Computed values

| compound | symmetry | case | theory | remark | result | experimental value |
|---|---|---|---|---|---|---|
| La₃FeO₆ | Cmc2₁ | - | WC | - | maximum local spin moment 3.698 μB | - |
| Ba3CoV2O9 | P-3m1 | on the lattice of Ba3CoNb2O9 | r²SCAN | - | maximum local spin moment 2.694 μB | - |
| CuCr₂Se₄ | Fd3̄m | - | HSE | - | maximum local spin moment 3.161 μB | ordered moment = 2.8079 μB (spinel, for Cr, 4.2 K, B site) |
| Mn₃WO₆ | R3̄ | - | TASK | not the ground state | maximum local spin moment 4.593 μB; median optical excitation energy 6.301 eV | Mn3WO6 (Ni3TeO6-type, R3): ordered moment = 4.2 μB (for Mn, 5 K, neutron powder diffraction) |
| Ag2NiGeSe4 | I-4 | spins alternating (110) planes | HSE | - | maximum local spin moment 1.527 μB | - |
| Zn₂CrS₄ | Fmm2 | - | rev-vdW-DF2 | - | maximum local spin moment 1.912 μB | - |
| ZnIrF₆ | R3̄ | - | r²SCAN | - | maximum local spin moment 0.755 μB | - |
| O | P42/mnm | at 3 GPa | TASK | - | maximum local spin moment 0.840 μB | - |